Calculated properties

Calculations on IrNiSi4 [R-3m, rhombohedral] with GGA-PBEsol yield a volume of 14.2 Å³/atom.

Calculations on BAlN2 [C2, monoclinic] with HSE06@PBE yield a calculated band gap of 4.03 eV.

With GGA-PBE, we obtain for SnSiO4 [I-4, tetragonal] a density of 3.156 g/cm³, a mean distance to the nearest neighbour of 1.693 Å, a lattice constant a of 5.323 Å, a lattice constant c of 7.827 Å and a mean distance from the Sn site to its 4 nearest neighbours of 1.955 Å.

With GGA-PBEsol, we obtain for WSi3O8 [C2] a volume of 16.4 Å³/atom.

With LDA, we obtain for Mn3NiN [Pm-3m, cubic] (+1.5% strain along [001], no Poisson relaxation) a density of states within about 0.2 eV of the Fermi level of 1.492 states/eV per atom, a spin polarisation near the Fermi level of 13.58 % and a largest spin moment on one atom of 1.896 μB.

Calculations on anti-La2O3-type Mg3Sb2 with SevenNet-0+D3(BJ) (machine-learned potential) yield a volume of 25.3 Å³/atom. Measurements on it find a volume of 26.18 Å³/atom (diffraction).

With MACE-MPA-0 (machine-learned potential), we obtain for GeTiO2Te [I4mm, tetragonal] (remark: doubtful: it relaxed to a cell whose proportions differ from the given one's by over 8%) a lowest optical phonon at the zone centre (negative if imaginary) of 48.95 cm⁻¹.

With r²SCAN, we obtain for GaIn2N3 [P3m1] a volume of 14.2 Å³/atom.